Computed values

Mo (space group Im-3m); r2SCAN+D4; bulk modulus K: 278 GPa; vs measured: bulk modulus 272.5 GPa (298 K, isothermal)
InP; r2SCANh; ΔHf: -0.41 eV atom⁻¹; vs measured: formation enthalpy -88.7 kJ/mol, or -0.46 eV/atom (298 K)
Cs2CdGe3S8 (space group P212121, orthorhombic); PBE; calculated E_gap: 2.34 eV; vs measured: band gap 3.38 eV (orthorhombic)
o-LuFeO3; rVV10; V/N: 11.3 Å³/atom; vs measured: volume 10.94 Å³/atom (diffraction)
GdMnO3 (space group Pnma); RPBE; lattice parameter a: 6.025 angstrom; b-axis lattice constant: 7.506 angstrom; lattice constant c: 5.429 angstrom; vs measured: a = 5.866, b = 7.431, c = 5.318 Å (diffraction, on the paper's own axes)
perovskite KCuF3 (space group I4/mcm); r2SCAN0; ΔHf: -2.58 eV atom⁻¹
CaI2 (space group P-3m1, trigonal); r2SCAN+rVV10; calculated E_gap: 3.90 eV; vs measured: band gap 6.0 eV
Tl3TaS4 (space group I-43m, cubic); PBE0; ΔHf: -0.78 eV atom⁻¹
MAX-phase V2GeC; r2SCAN; V/N: 11.7 Å³/atom
layered LiCoO2; r2SCANh; ΔHf: -1.81 eV atom⁻¹; vs measured: formation enthalpy -678.1 kJ/mol, or -1.757 eV/atom (powder, 298 K, high-temperature oxide melt drop solution calorimetry)
defect chalcopyrite ZnGa2Se4 (space group I-4), on the r2SCAN structure; an optimally tuned hybrid with spin-orbit coupling; calculated E_gap: 2.80 eV; vs measured: band gap 2.47 eV (powder, 295 K, diffuse reflectance)
SrIn2O4 (space group Pnma, orthorhombic); revPBE+D3; V/N: 13.5 Å³/atom; vs measured: volume 13.10 Å³/atom (diffraction)
TlAsS2 (space group P21/c); r2SCANh; ΔHf: -0.34 eV atom⁻¹
Bi4Si3O12 (space group I-43d, cubic); r2SCAN+D4; ΔHf: -2.22 eV atom⁻¹
Ba3Ta2Se9 (space group P21/c); PBE; V/N: 29.8 Å³/atom; vs measured: volume 28.37 Å³/atom (273 K, diffraction)
ScAlO3 perovskite; PBEsol; single-crystal elastic constant C33: 390 GPa; single-crystal elastic constant C44: 117 GPa; single-crystal elastic constant C66: 157 GPa
NaClO3 (space group P213); LDA; G (polycrystalline average): 18.0 GPa; Young's modulus of a randomly oriented polycrystal: 46.7 GPa; polycrystalline Poisson's ratio ν: 0.293; single-crystal elastic constant C11: 70.4 GPa; single-crystal elastic constant C12: 21.3 GPa; single-crystal elastic constant C13: 21.3 GPa; vs measured: shear modulus 13.56 GPa (cubic, 298 K, Hill average of single-crystal constants, resonance), Poisson's ratio 0.277 (cubic, 298 K, Hill average of single-crystal constants, resonance), C11 49.9 GPa (single crystal, 293 K, ultrasonic), C12 13.9 GPa (single crystal, 299 K)
skutterudite CeFe4P12, geometry optimized with r2SCAN; CAM-B3LYP; calculated E_gap: 3.44 eV; vs measured: optical gap 0.23 eV (filled skutterudite, optical)
NaCl-type KI, r2SCAN-D4 optimized structure; r2SCAN (remark: of the electrons alone, at long wavelengths); optical index n: 1.66; birefringence δ: 0.000; vs measured: refractive index 1.7184 (cubic, at 405 nm)
BaLa2In2S7 (space group Pbam); MS2; ΔHf: -1.68 eV atom⁻¹
alpha-KHF2 (space group I4/mcm, tetragonal); vdW-DF3-opt2; lattice parameter a: 5.626 angstrom; lattice constant c: 6.707 angstrom; vs measured: a = 5.67, c = 6.81 Å (tetragonal)
CdTe; r2SCANh; ion-clamped dielectric constant: 7.06; vs measured: electronic permittivity 7.18 (zincblende)
Bi2O2Se (space group I4/mmm, tetragonal); r2SCAN+D3 (remark: of the electrons alone, at long wavelengths); optical index n: 3.31; birefringence δ: 0.417
ZrO2 (space group P42/nmc); HSE06+D3; static dielectric constant ε0: 37.6; vs measured: static permittivity 26 (tetragonal, ceramic, 298 K, at 100 kHz)